Computed values

We ran GGA-PBE on rhombohedral VSiC2 (space group R3m) and found that its atomic volume is 11 A^3/atom.
We ran PET-MAD-S 1.6 (machine-learned potential) on rhombohedral Sc4InN5 (space group R-3m) (-1.5% uniaxial strain along [11-20]) and found that its atomic volume is 11 A^3/atom.
When orthorhombic Ga2Al3P2As3 (space group Imm2) (-2% biaxial strain in the (100) plane) is calculated with PET-OMAD-S+D3(BJ) (machine-learned potential), the atomic volume is 21 A^3/atom.
We ran revTPSS on rhombohedral MgZn2O3 (space group R3) (at 5 GPa) and found that its atomic volume is 12 A^3/atom.
When orthorhombic LaTi2AlO6 (space group Pmn21) is calculated with r2SCAN meta-GGA, the atomic volume is 11 A^3/atom.
When B20 RuSi (-3% uniaxial strain along [111]) is calculated with vdW-DF-cx, the atomic volume is 13 A^3/atom.
We ran SevenNet-0 (machine-learned potential) on hexagonal CoAg (space group P-6m2) (-2.4% uniaxial strain along [11-20]) and found that its atomic volume is 14 A^3/atom.
We ran GGA-PBE on orthorhombic RbKVSb (space group Pbcm) and found that its atomic volume is 39 A^3/atom.
When PtCu (space group P3m1) is calculated with r2SCAN meta-GGA, the atomic volume is 14 A^3/atom.
When tetragonal CuAl4 (space group I4/mmm) is calculated with GGA-PBEsol, the atomic volume is 15 A^3/atom.
When GeInSbSe4 (space group R3m) is calculated with vdW-DF-C09, the atomic volume is 25 A^3/atom.
We ran PET-MAD-S 1.6 (machine-learned potential) on tetragonal Sr2Hf2O5Te (space group I422) (at 2 GPa) and found that its atomic volume is 16 A^3/atom.
When Zn3SeTe2 (space group P3m1) is calculated with Stillinger-Weber (force field), the atomic volume is 26 A^3/atom.
We ran GGA-PBEsol on MoSi2-type Au2Al (space group I4/mmm) (-1% uniaxial strain along [001]) and found that its atomic volume is 16 A^3/atom.
When rhombohedral FeCoNi2 (space group R-3m) is calculated with GGA-PBEsol, the atomic volume is 11 A^3/atom.
We ran GGA-PBE on wurtzite MgSe (space group P63mc) and found that its atomic volume is 27 A^3/atom.
When rhombohedral ScAlGeO (space group R-3m) is calculated with r2SCAN meta-GGA, the atomic volume is 16 A^3/atom.
We ran PET-MAD-S 1.6 (machine-learned potential) on hexagonal Na2SO (space group P-6m2) (at 5 GPa) and found that its atomic volume is 15 A^3/atom.
When Ta5NbC3 (space group Cm) (-3% biaxial strain in the (100) plane) is calculated with PET-MAD-S 1.6 (machine-learned potential), the atomic volume is 13 A^3/atom.
When cubic SiSn (space group Fm-3m) is calculated with GGA-PBEsol, the atomic volume is 22 A^3/atom.
We ran PET-OMat-S (machine-learned potential) on RbFeMo2O8 (space group P-3m1) (+1.5% uniaxial strain along [1-100]) and found that its atomic volume is 18 A^3/atom.
We ran rev-vdW-DF2 on trigonal WMo3S4Te4 (space group P3m1) and found that its atomic volume is 22 A^3/atom.
We ran GGA-PBEsol on monoclinic Sc5InAlN7 (space group Cm) (-1.6% biaxial strain in the (001) plane) and found that its atomic volume is 11 A^3/atom.
When monoclinic Ga2AlAs3 (space group Cm) is calculated with SevenNet-0 (machine-learned potential), the atomic volume is 24 A^3/atom.
When Cr2O3 (R-3c) is measured, the volume is 9.64 Å³/atom (298 K, diffraction). We ran MACE-MPA-0 (machine-learned potential) on rhombohedral Cr2O3 (space group R-3c) and found that its atomic volume is 10 A^3/atom.
When Sr2HfTiO6 (space group P4/mmm) (at 6 GPa) is calculated with PET-OMAD-S (machine-learned potential), the atomic volume is 12 A^3/atom.
Measurements on unstrained MgO (Fm-3m) find a volume of 9.35 Å³/atom (300 K, diffraction). When MgO (space group Fm-3m) (+1.6% biaxial strain in the (111) plane) is calculated with GGA-PBE, the atomic volume is 10 A^3/atom.
We ran CHGNet 0.3.0 (machine-learned potential) on orthorhombic CdSnSSe (space group Amm2) (at 6 GPa) and found that its atomic volume is 22 A^3/atom.
When rhombohedral Hf2Zr2VN5 (space group R-3m) is calculated with GGA-PBEsol, the atomic volume is 11 A^3/atom.
Experimentally, HfO2 (P21/c) has a volume of 11.53 Å³/atom (diffraction). When tetragonal HfO2 (space group P42/nmc) is calculated with GGA-PBE, the atomic volume is 11 A^3/atom.
We ran GGA-PBE on rhombohedral AsMn2SbO6 (space group R3m) (+3% biaxial strain in the (0001) plane) and found that its atomic volume is 14 A^3/atom.
When unstrained Rb4SnO4 (P-1) is measured, the volume is 22.45 Å³/atom (293 K, diffraction). We ran GGA-PBE on triclinic Rb4SnO4 (space group P-1) (+2% uniaxial strain along [100]) and found that its atomic volume is 24 A^3/atom.